Simulation summary

hybrid DFT (HSE06) predicts that rhombohedral Lu6MoO12 has a calculated smallest direct gap of 3.711 eV.

hybrid DFT (HSE06) gives InAl4P4Sb (R3m) (+3% biaxial strain in the (0001) plane) a calculated smallest direct gap of 1.305 eV, a hole mass (harmonic mean over directions) of 0.289 m_e, an energy relative to the unstrained cell of 20.45 meV/atom and a mean in-plane stress, positive in tension of 4.543 GPa.

GW (G0W0@HSE06) predicts that Rb2CuAuCl2Br4 (I4/mmm) (external pressure of 1.5 GPa) (remark: doubtful) has a calculated smallest direct gap of 1.004 eV.

revM11 gives Be2Cl3I (Cm) a calculated smallest direct gap of 10.63 eV.

HSE06+D3 gives HfMo2Se8 (P-3m1) a calculated smallest direct gap of 0.884 eV and a hole mass (harmonic mean over directions) of 0.513 m_e.

GLLB-SC predicts that B-Ta2O5 (C2/c) (+1.5% uniaxial strain along [100]) has a calculated smallest direct gap of 5.696 eV. Experimentally, unstrained Ta2O5 (Amm2) has a band gap of 4.0 eV (powder, diffuse reflectance).

N12-SX gives BaSrNb4O12 (SBN50) (P2/m) a calculated smallest direct gap of 4.787 eV. In experiments on Ba0.5Sr0.5Nb2O6 (alloy, P4bm), the smallest direct gap is 4.4 eV (photoelectrolysis quantum efficiency).

GLLB-SC predicts that Ga6AsP5 (C222) (uniaxial strain ∥ [010]: +0.8%) has a calculated smallest direct gap of 2.433 eV.

DD-RSH-CAM predicts that Cd2GeO4 (cadmium orthogermanate) (I4/mmm) has a calculated smallest direct gap of 3.708 eV and a median energy of the optical transitions of 10.59 eV.

hybrid DFT (HSE06) predicts that Cs2TlRhF6 (Fm-3m) has a calculated smallest direct gap of 4.380 eV and a median energy of the optical transitions of 11.87 eV.

TM predicts that Mg2ZnAs2 (Ibam) (uniaxial strain ∥ [001]: -3%) (remark: doubtful: the gap is so narrow that the bands may be crossed or inverted) has a calculated smallest direct gap of 0.496 eV.

hybrid DFT (HSE06) gives Ba4SnF10 (I4/m) a calculated smallest direct gap of 6.207 eV.